First-principles data

Crystal	Symmetry	System	experiment	Theory	Remark	Result
Ca$_{2}$LaPt$_{2}$PdGa$_{3}$	Amm2	at 9 GPa	-	SG4	-	DOS within ~0.2 eV of E$_{F}$ 0.539 states/eV per atom
Nb$_{5}$Te$_{4}$	I4/m	+2.25% shear strain between [001] and [100]	-	r²SCAN	-	DOS within ~0.2 eV of E$_{F}$ 0.573 states/eV per atom; E(ε) − E(0) 2.202 meV/atom; stress in shear 1.411 GPa
ordered In$_{0.875}$Ga$_{0.125}$Sb$_{0.625}$As$_{0.375}$	P3m1	at 8 GPa	-	GAM	-	atomic volume 29.7 Å³ per atom
vanadium ditelluride	Pa$\bar{3}$	-	-	DFT-LDA	-	magnetization M 0.92 μB/atom
tetragonal CHN	I4mm	-	-	N12	doubtful: it includes the strain energy of another functional's geometry	E$_{f}$ 0.28 eV per atom
PtCu$_{4}$Ni$_{2}$	P$\bar{1}$	-	-	optB86b-vdW	-	DOS within ~0.2 eV of E$_{F}$ 0.722 states/eV per atom
ordered PtS$_{1.25}$Te$_{0.75}$	Pm	-	-	r²SCAN+rVV10	doubtful: it includes the strain energy of another functional's geometry	E$_{f}$ -0.44 eV per atom
TiNb$_{2}$Ru$_{4}$Al	R$\bar{3}$m	-	-	r²SCAN	-	lattice constant a 4.368 Å; c 21.53 Å; volumetric mass density 9.314 g/cc; mean NN distance 2.669 Å; shortest Al nearest-neighbour distance 2.678 Å; largest Al–ligand distance in the first coordination shell 2.691 Å
C$_{26}$H$_{16}$	P$\bar{1}$	at 0.5 GPa	C26H16 (P-1) at ambient pressure: volume 9.36 Å³/atom (123 K, diffraction)	rVV10	-	atomic volume 8.6 Å³ per atom
Fe$_{9}$Al$_{2}$Ge	P$\bar{3}$m1	-	-	PBEsol+DMFT	-	largest long-lived d-shell local moment in the paramagnetic state 1.550 μ_B; largest instantaneous d-electron local moment 2.200 μ_B; m*/m$_{band}$ 3.894
ordered CdS$_{0.25}$Se$_{0.5}$Te$_{0.25}$	P$\bar{4}$m2	-	-	PET-OMAD-S+D3(BJ) (machine-learned potential)	without LO-TO splitting	top zone-centre optical mode 266 cm^-1
NiZrO$_{3}$	R$\bar{3}$	-	-	GGA-PBEsol	doubtful	CBM effective mass 2.57 mₑ
NbPt	P2/m	-	-	r²SCAN	-	average of the 12 shortest interatomic distances from the Pt site 2.840 Å
Ta$_{3}$Pb$_{3}$C$_{4}$Ge$_{2}$	Pmm2	-	-	GGA-PBEsol	-	DOS within ~0.4 eV of E$_{F}$ 0.547 states/eV per atom
defect chalcopyrite manganese gallium selenide	-	+1% uniaxial strain along [001]	-	PBEsol+DMFT	-	largest long-lived d-shell local moment in the paramagnetic state 4.809 μ_B; largest instantaneous d-electron local moment 4.829 μ_B
Sc$_{3}$Pd$_{2}$Ga$_{4}$	P$\bar{6}$	-	-	rMS-RPBEl	-	E$_{f}$ -0.84 eV per atom
ordered AgGaS$_{0.5}$Te$_{1.5}$	P1	P1 order with 67% unlike pairs	-	GGA-PBEsol	-	atomic volume 27.3 Å³ per atom
ZrCoNiCu	Pmmm	-	-	HSE	-	theoretical band-gap energy 0.00 eV
TaPt3	Pm-3m	-	-	TM	-	DOS within ~0.2 eV of E$_{F}$ 1.263 states/eV per atom; average electron speed at the Fermi level 2.540 10⁵ m/s
In$_{2}$B$_{2}$Al$_{3}$Sb$_{7}$	R3m	-	-	PET-OMat-S (machine-learned potential)	-	arithmetic mean of the Voigt and Reuss shear moduli 22.76 GPa; modulus of elasticity (Hill average) 59.27 GPa; C$_{11}$ 79.55 GPa; C$_{12}$ 32.22 GPa; C$_{13}$ 30.30 GPa; C$_{33}$ 108.3 GPa
Pb2AlTaO6	R-3	-	-	r²SCAN+rVV10	-	volumetric mass density 7.781 g/cc; mean NN distance 1.985 Å; lattice constant a 5.156 Å; c 39.96 Å; average of the 3 shortest interatomic distances from the Pb site 2.248 Å
LiNbRhAl	F$\bar{4}$3m	-	-	GGA-PBEsol	-	E$_{f}$ -0.55 eV per atom
MnAlSn	P4/nmm	-	-	r²SCAN	doubtful: it includes the strain energy of another functional's geometry	E$_{f}$ -0.06 eV per atom
lithium scandate	R$\bar{3}$m	-	-	CAM-B3LYP	-	theoretical band-gap energy 8.52 eV
Sc$_{3}$HfCo$_{4}$	Pmmm	spins alternating (100) planes	-	r²SCAN	doubtful: it includes the strain energy of another functional's geometry	energy difference ΔE relative to the calculation started from ferromagnetic (FM) order 48.69 meV per Co atom
C2H6Hg	P21/c	-	-	rVV10	-	CBM effective mass 0.88 mₑ
kesterite Cu2ZnSnSe4	I-4	-3% uniaxial strain along [100], other dimensions held	-	r²SCAN	-	mean NN distance 2.415 Å; shortest Zn nearest-neighbour distance 2.438 Å; largest Zn–ligand distance in the first coordination shell 2.439 Å
RbY$_{2}$TlSe$_{4}$	P$\bar{6}$m2	+2% biaxial strain in the (11-20) plane	-	HSE	-	theoretical min. direct gap 3.271 eV; harmonic mean of the directional hole effective masses 0.655 mₑ; E(ε) − E(0) 5.616 meV/atom; mean biaxial stress (tension positive) 1.506 GPa
SnSeTe	C2/m	+1% biaxial strain in the (100) plane	-	DFT-LDA	-	atomic volume 27.1 Å³ per atom
SnW$_{2}$Se$_{8}$	P$\bar{3}$m1	-	-	r²SCAN+D3(BJ)	-	volumetric mass density 5.751 g/cc; mean NN distance 2.362 Å; lattice constant a 7.922 Å; c 5.940 Å; mean first-shell distance ⟨R⟩ for the Se site 2.576 Å
WPtS$_{3}$Se	P3m1	-	-	r²SCAN+rVV10	-	volumetric mass density 7.898 g/cc; mean NN distance 2.422 Å; lattice constant a 3.435 Å; c 11.40 Å; average of the 6 shortest interatomic distances from the W site 2.499 Å
Li$_{2}$SiSe$_{3}$	Cc	-	-	AK13	doubtful	harmonic mean of the directional hole effective masses 2.143 mₑ